Calculated properties

crystal; symmetry; system; functional; remark; result; expt.
BN; No. 187; under +0.75% shear between [1-100] and [0001]; vdW-DF-cx; "doubtful: differences from other cells or methods may come from unequal k-meshes, smearings or other settings; without LO-TO splitting"; ω_max(Γ) 1392 1/cm; unstrained BN (hexagonal, AA' stacking, P63/mmc): highest zone-centre phonon 1367 cm⁻¹ (infrared spectroscopy)
ordered Ba0.5Sr0.5ZrO3; No. 123; ε_biax = -1.5% in the (001) plane; DFT (PBEsol); -; "unit-cell parameter a 4.095 Å; lattice parameter c 8.377 Å; ρ 5.950 g/cm3; average nearest-neighbor distance 2.226 Å; shortest Sr–X distance (X in the first shell) 2.887 Å; longest center-to-vertex distance in the Sr coordination polyhedron 2.896 Å"; -
Ba2ScTaO6; P4/mmm; -; SevenNet-0 (machine-learned potential); -; "elastic constant C44 83.47 GPa; Voigt-Reuss-Hill Poisson ratio ν_VRH 0.242; longitudinal wave speed c_L in a polycrystal 6.104 km/s; transverse acoustic velocity v_T in polycrystalline form 3.561 km/s; θ_D from the mean sound velocity 483.0 K"; -
RuO4; No. 15; at a pressure of 4 GPa; rev-vdW-DF2; doubtful; orientationally averaged effective hole mass (harmonic average) 1.775 m0; -
AgInSn2; No. 187; -; DFT (PBEsol); -; mean atomic volume 25.4 A^3/atom; -
SrGeCO; No. 156; -; DFT (PBEsol); -; effective mass of electrons 0.15 m0; -
Sb2SSeI2; No. 11; ε_[001] = -2.4%, uniaxial; PBE+D3(BJ); -; mean atomic volume 29.4 A^3/atom; -
V2MnCoAs2; R3m; -1.5% biaxial strain in the (11-20) plane; DFT (PBE); -; computed band-gap energy 0.15 eV; -
In2GaAs3; No. 44; ε_biax = +2% in the (001) plane; PBE+D3(BJ); -; mean atomic volume 27.0 A^3/atom; -
CoNiCu2; No. 156; ε_biax = -1% in the (0001) plane; EAM (force field); -; "strain energy 2.479 meV/atom; avg. in-plane stress (+ = tension) -3.542 GPa"; -
PdAuAl4; No. 166; at a pressure of 7.5 GPa; DFT (PBEsol); -; electronic DOS in a window of about ±0.2 eV centered on the Fermi energy 0.332 states/eV per atom; -
KNaH4N2; Pm; -; DFT-LDA; doubtful; orientationally averaged effective hole mass (harmonic average) 1.085 m0; -